| Crystal | Space group | Case | Method | Remark | Result | lab value |
|---|---|---|---|---|---|---|
| scandia | R-3 | - | r²SCAN | - | magnetization M 0.00 μB/atom | - |
| Ni2CuSi2 | P21/m | - | r²SCAN | - | V/N 11.6 Å3/atom | - |
| ZnGeAsP | I212121 | - | r2SCAN+rVV10 | - | K_0 79 GPa | - |
| MnHf2MoN2 | Pmma | - | r²SCAN | - | V/N 12.7 Å3/atom | - |
| Ni2Pd3 | R-3m | - | r²SCAN | - | formation energy 0.01 eV per atom | - |
| Os4Sb | P21/m | no spin | r²SCAN | - | formation energy 0.15 eV per atom | - |
| Mn2MoF7 | C2 | - | r²SCAN | - | K_0 61 GPa | - |
| InMoO3 | R32 | - | r2SCAN+U | - | K_0 187 GPa | - |
| MgNiH4 | I4/mcm | - | r²SCAN | the crystal is unstable | average energy required to remove all H2 -0.09 eV per molecule | - |
| Cu3AsTe4 | I-42m | (112) slab | r2SCAN+rVV10 | - | surface energy σ 0.45 J/m² | - |
| Ni2IrO5 | P-1 | - | r2SCAN+U | - | maximum local magnetic moment 1.57 μB; net magnetization 0.14 T; abs(P(E_F)) 3 % | - |
| (NO2)2Zr4(NO3)(PO4)2F11 | P1 | - | r²SCAN | - | ρ_calc 2.24 g/cc; cohesive energy per atom 5.21 eV per atom | - |
| NaMnMoO4F | C2/c | - | r2SCAN+U | - | computed minimum direct energy gap 2.97 eV; computed band gap in the presence of spin-orbit coupling 2.86 eV | - |
| Cu2NiO3 | C2/m | - | r2SCAN+U | - | K_0 159 GPa | - |
| C5HB2N2 | R-3m | - | r2SCAN+rVV10 | - | K_0 148 GPa | - |
| Zn2RhIr3S8 | P-43m | - | r²SCAN | - | shear modulus 54 GPa; E 140 GPa | - |
| silver orthovanadate | P21/c | - | HSEsol | - | computed E_gap 2.55 eV | - |
| iron(III) oxide | Pmma | - | r2SCAN+U | - | formation energy -1.62 eV per atom | Fe2O3 (R-3c): formation enthalpy = -823 kJ/mol, or -1.71 eV/atom (298 K) |
| LBO (lithium triborate) | - | - | r²SCAN | - | V/N 8.9 Å3/atom | volume = 9.11 Å³/atom (198 K, diffraction) |
| SrCaNd2Co4 | P3m1 | - | r²SCAN | - | ρ_calc 5.20 g/cc; decomposition energy (negative if stable) 60 meV/atom; DOS at the Fermi level 0.54 per eV per atom | - |
| MnFe2TcO6 | R3 | - | r2SCAN+U | - | maximum local magnetic moment 4.03 μB; net magnetization 0.22 T; magnetic energy difference ΔE = E_other − E_FM (lowest-energy other order) -233 meV per magnetic atom | - |
| LiSc2Cr3O6(CO3)2 | R-3 | - | r²SCAN | - | computed E_gap 2.65 eV | - |
| AlGe3MoN5 | P1 | - | r²SCAN | - | V/N 12.5 Å3/atom | - |
| Pb3ZrO5 | P21/c | - | r2SCAN+rVV10 | - | V/N 17.9 Å3/atom | - |
| CoSn2Bi3 | P4bm | NM calculation | r2SCAN+rVV10 | - | V/N 26.0 Å3/atom | - |
| Ru3Bi5 | P-3 | - | r2SCAN+rVV10 | - | ρ_calc 10.15 g/cc; decomposition energy (negative if stable) 54 meV/atom; cohesive energy per atom 4.05 eV per atom; DOS at the Fermi level 0.39 per eV per atom | - |
| Y2Ni2O5 | P21/m | - | r2SCAN+U | - | formation energy -2.68 eV per atom | - |
| ScWAs3 | P21/m | - | r2SCAN+rVV10 | - | V/N 18.6 Å3/atom | - |
| Y4O5 | Iba2 | NM calculation | r²SCAN | - | computed E_gap 0.43 eV | - |
| zirconium titanate | C2/c | - | HSE06 | - | computed E_gap 4.74 eV | ZrTiO4 (alloy, Pbcn): band gap = 3.65 eV (diffuse reflectance at room temperature) |
| Zn3Sc2N4 | P-3m1 | - | r²SCAN | - | magnetization M 0.00 μB/atom | - |
| AgHg2AlSe4 | I-42m | - | r2SCAN+rVV10 | - | magnetization M 0.00 μB/atom | - |